| crystal | method | volume [Å³ per atom] | experiment |
|---|---|---|---|
| B2 CoGa | DFT (r2SCAN) | 11.7 | volume = 11.98 Å³/atom (diffraction) |